First-principles data

We ran GGA-PBEsol on monoclinic Ba<sub>2</sub>TaN<sub>3</sub> (C2/c) and found that its calculated largest eigenvalue gap in the neighborhood of the Fermi level is 2.014 eV and its calculated HOMO-LUMO energy gap ΔE<sub>HL</sub> is 2.014 eV.
We ran HSE on substitutional S on the Br site (SBr) (site 1 of 3) in orthorhombic KTl<sub>4</sub>Br<sub>5</sub> (Immm) (1 in 15) and found that its calculated largest eigenvalue gap in the neighborhood of the Fermi level is 2.737 eV and its calculated HOMO-LUMO energy gap ΔE<sub>HL</sub> is 0.000 eV.
When substitutional Hg on the Zn site (HgZn) in hexagonal Cd<sub>2</sub>ZnS<sub>3</sub> (P6<sub>3</sub>mc) (1 in 6) is calculated with rVV10, the calculated largest eigenvalue gap in the neighborhood of the Fermi level is 0.921 eV and the calculated HOMO-LUMO energy gap ΔE<sub>HL</sub> is 0.921 eV.
When Zn substituting for Al in AlNbO4 (P2/c) (1 in 8) is calculated with HSEsol, the calculated largest eigenvalue gap in the neighborhood of the Fermi level is 4.415 eV, the calculated HOMO-LUMO energy gap ΔE<sub>HL</sub> is 0.000 eV, the total magnetic moment per cell is 1 μB and the largest local magnetic moment (spin contribution) is 0.090 μB.
We ran PBEsol+D3(BJ) on a neutral missing Be atom (VBe) in tetragonal SrBe<sub>2</sub>PAs (I4mm) (25-atom cell) and found that its calculated largest eigenvalue gap in the neighborhood of the Fermi level is 0.577 eV and its calculated HOMO-LUMO energy gap ΔE<sub>HL</sub> is 0.000 eV.
We ran GGA-PBEsol on a neutral missing Cd atom (VCd) (site 2 of 3) in rhombohedral PbCd<sub>5</sub>Se<sub>6</sub> (R3) (24-atom cell) and found that its calculated largest eigenvalue gap in the neighborhood of the Fermi level is 0.345 eV and its calculated HOMO-LUMO energy gap ΔE<sub>HL</sub> is 0.345 eV.
When a neutral missing Li atom (VLi) in tetragonal LiAg<sub>3</sub>Br<sub>4</sub> (I-42m) (32-atom cell) is calculated with HSE, the calculated largest eigenvalue gap in the neighborhood of the Fermi level is 3.039 eV and the calculated HOMO-LUMO energy gap ΔE<sub>HL</sub> is 0.000 eV.
When InSeO₃F (P2₁/m) is calculated with HISS, the calculated largest eigenvalue gap in the neighborhood of the Fermi level is 5.474 eV and the calculated HOMO-LUMO energy gap ΔE<sub>HL</sub> is 5.474 eV.
We ran DFT-LDA on 2H ε-GaSe and found that its calculated largest eigenvalue gap in the neighborhood of the Fermi level is 0.714 eV and its calculated HOMO-LUMO energy gap ΔE<sub>HL</sub> is 0.714 eV. In the lab, it shows a band gap of 1.97 eV (ε, single crystal, 300 K, indirect, extrapolated to zero pressure from high-pressure data, optical absorption).
When rhombohedral Ga<sub>6</sub>N<sub>5</sub>P (R3) is calculated with HSE, the calculated largest eigenvalue gap in the neighborhood of the Fermi level is 2.296 eV and the calculated HOMO-LUMO energy gap ΔE<sub>HL</sub> is 2.296 eV.
When monoclinic ZnSi<sub>3</sub>O<sub>7</sub> (Cc) is calculated with HSE, the calculated largest eigenvalue gap in the neighborhood of the Fermi level is 6.265 eV and the calculated HOMO-LUMO energy gap ΔE<sub>HL</sub> is 6.265 eV.
When Ba2ThAg2Se5 (C2/m) is calculated with r2SCAN+D3(BJ), the calculated largest eigenvalue gap in the neighborhood of the Fermi level is 1.325 eV and the calculated HOMO-LUMO energy gap ΔE<sub>HL</sub> is 1.325 eV.
When Ti substituting for V in Ca2VO3 (C2/m) (1 in 8) is calculated with HSE, the calculated largest eigenvalue gap in the neighborhood of the Fermi level is 1.869 eV, the calculated HOMO-LUMO energy gap ΔE<sub>HL</sub> is 1.869 eV, the total magnetic moment per cell is 1 μB and the largest local magnetic moment (spin contribution) is 2.393 μB.
We ran HSE on a neutral Au interstitial in RbK3Au2P2 (Pm) (32-atom cell) and found that its calculated largest eigenvalue gap in the neighborhood of the Fermi level is 1.448 eV and its calculated HOMO-LUMO energy gap ΔE<sub>HL</sub> is 0.000 eV.
We ran HSE on substitutional O on the N site (ON) (site 2 of 5) in triclinic Sr<sub>3</sub>Ga<sub>3</sub>N<sub>5</sub> (P-1) (1 in 20) and found that its calculated largest eigenvalue gap in the neighborhood of the Fermi level is 2.295 eV and its calculated HOMO-LUMO energy gap ΔE<sub>HL</sub> is 0.000 eV.
When monoclinic Cd<sub>2</sub>HgSe<sub>2</sub>Te (Cm) is calculated with HSE, the calculated largest eigenvalue gap in the neighborhood of the Fermi level is 0.757 eV and the calculated HOMO-LUMO energy gap ΔE<sub>HL</sub> is 0.757 eV.
We ran HSE on substitutional F on the O site (FO) (site 2 of 2) in rhombohedral LiBiZr<sub>2</sub>O<sub>6</sub> (R3) (8.33% F) and found that its calculated largest eigenvalue gap in the neighborhood of the Fermi level is 1.946 eV, its calculated HOMO-LUMO energy gap ΔE<sub>HL</sub> is 1.230 eV, its total magnetic moment per cell is 1 μB and its largest local magnetic moment (spin contribution) is 0.194 μB.
We ran HISS on triclinic BGe<sub>11</sub>N<sub>16</sub> (P1) (remark: doubtful: a hybrid seldom loses a moment, so this one has probably kept a false state from its start) and found that its calculated largest eigenvalue gap in the neighborhood of the Fermi level is 3.639 eV, its calculated HOMO-LUMO energy gap ΔE<sub>HL</sub> is 0.000 eV and its largest local magnetic moment (spin contribution) is 0.253 μB.
When substitutional Sb on the Cd site (SbCd) in tetragonal ordered Cd<sub>0.25</sub>Zn<sub>0.75</sub>O (I-42m) (1 in 4) is calculated with HSE, the calculated largest eigenvalue gap in the neighborhood of the Fermi level is 1.287 eV and the calculated HOMO-LUMO energy gap ΔE<sub>HL</sub> is 0.000 eV. In the lab, Cd0.25Zn0.75O (alloy, P63mc) shows a band gap of 2.46 eV (film, near-band-edge luminescence).
We ran HSEsol on In substituting for Ni in Na2NiFeF7 (Imma) (1 in 4) (remark: not the ground state) and found that its calculated largest eigenvalue gap in the neighborhood of the Fermi level is 3.087 eV, its calculated HOMO-LUMO energy gap ΔE<sub>HL</sub> is 0.000 eV, its total magnetic moment per cell is 25 μB and its largest local magnetic moment (spin contribution) is 4.123 μB.
We ran GGA-PBEsol on a neutral missing Ca atom (VCa) in matlockite-type CaFCl (under +1.2% of biaxial strain in the (001) plane, 24-atom cell) and found that its calculated largest eigenvalue gap in the neighborhood of the Fermi level is 5.957 eV and its calculated HOMO-LUMO energy gap ΔE<sub>HL</sub> is 0.000 eV.
We ran PBEsol+D3 on a neutral missing Al atom (VAl) (site 4 of 5) in trigonal GaAl<sub>5</sub>P<sub>2</sub>As<sub>4</sub> (P3m1) (48-atom cell) (remark: doubtful: the moment doesn't fit the electron count, so bands are partly filled on this k-mesh) and found that its calculated largest eigenvalue gap in the neighborhood of the Fermi level is 0.815 eV and its calculated HOMO-LUMO energy gap ΔE<sub>HL</sub> is 0.000 eV.
We ran HSE on Cd substituting for Ti in BaTiO3 (Amm2) (25% Cd) (remark: doubtful: the cell isn't fully relaxed) and found that its calculated largest eigenvalue gap in the neighborhood of the Fermi level is 3.807 eV, its calculated HOMO-LUMO energy gap ΔE<sub>HL</sub> is 0.000 eV, its total magnetic moment per cell is 0.500 μB and its largest local magnetic moment (spin contribution) is 0.095 μB. In experiments on undoped BaTiO3 (perovskite, P4mm), the band gap is 3.3 eV (approximate).
When monoclinic CaCoAsO<sub>4</sub>F (C2/c) is calculated with HSE, the calculated largest eigenvalue gap in the neighborhood of the Fermi level is 4.211 eV, the calculated HOMO-LUMO energy gap ΔE<sub>HL</sub> is 4.211 eV and the largest local magnetic moment (spin contribution) is 2.690 μB.
We ran HSE on tetragonal ordered Ge<sub>0.2</sub>Si<sub>0.8</sub> (I4<sub>1</sub>/a) and found that its calculated largest eigenvalue gap in the neighborhood of the Fermi level is 1.108 eV and its calculated HOMO-LUMO energy gap ΔE<sub>HL</sub> is 1.108 eV. In experiments on Ge0.2Si0.8 (alloy, amorphous), the optical gap is 1.62 eV (film, hydrogenated (a-Si1-xGex:H), glow discharge).
When Te substituting for Br in RbBrF2 (P63/mmc) (1 in 8) is calculated with DD-r2SCANH, the calculated largest eigenvalue gap in the neighborhood of the Fermi level is 2.333 eV, the total magnetic moment per cell is 1 μB and the largest local magnetic moment (spin contribution) is 0.645 μB.
We ran HSE on monoclinic Cd<sub>2</sub>Zn<sub>3</sub>S<sub>2</sub>Te<sub>3</sub> (Cm) and found that its calculated largest eigenvalue gap in the neighborhood of the Fermi level is 0.961 eV and its calculated HOMO-LUMO energy gap ΔE<sub>HL</sub> is 0.961 eV.
We ran GGA-PBEsol on substitutional In on the Ti site (InTi) in tetragonal Rb<sub>2</sub>Cu<sub>2</sub>TiS<sub>4</sub> (P4<sub>2</sub>/mcm) (1 in 4) (remark: doubtful) and found that its calculated largest eigenvalue gap in the neighborhood of the Fermi level is 1.730 eV. In the lab, undoped Rb2Cu2TiS4 (P42/mcm) shows a band gap of 2.19 eV (optical absorption).
We ran mBEEF on α-NiMoO4 (C2/m) and found that its calculated largest eigenvalue gap in the neighborhood of the Fermi level is 2.216 eV and its calculated HOMO-LUMO energy gap ΔE<sub>HL</sub> is 2.216 eV. Measurements on it find an optical gap of 2.81 eV (powder, UV-Vis diffuse reflectance).
We ran mTASK on substitutional In on the Sr site (InSr) in double perovskite Sr<sub>2</sub>AlTaO<sub>6</sub> (1 in 8) and found that its calculated largest eigenvalue gap in the neighborhood of the Fermi level is 1.773 eV and its calculated HOMO-LUMO energy gap ΔE<sub>HL</sub> is 1.534 eV.
When Y substituting for Sc in wolframite-type ScNbO4 (P2/c) (1 in 4) is calculated with HSE, the calculated largest eigenvalue gap in the neighborhood of the Fermi level is 5.217 eV and the calculated HOMO-LUMO energy gap ΔE<sub>HL</sub> is 5.217 eV. Measurements on undoped ScNbO4 (monoclinic wolframite-type, P2/c) find a band gap of 4.8 eV (powder, UV-vis diffuse reflectance).
We ran HISS on substitutional Pb on the Sn site (PbSn) in monoclinic ZnSnAsSb (Cc) (1 in 8) and found that its calculated largest eigenvalue gap in the neighborhood of the Fermi level is 0.657 eV and its calculated HOMO-LUMO energy gap ΔE<sub>HL</sub> is 0.657 eV.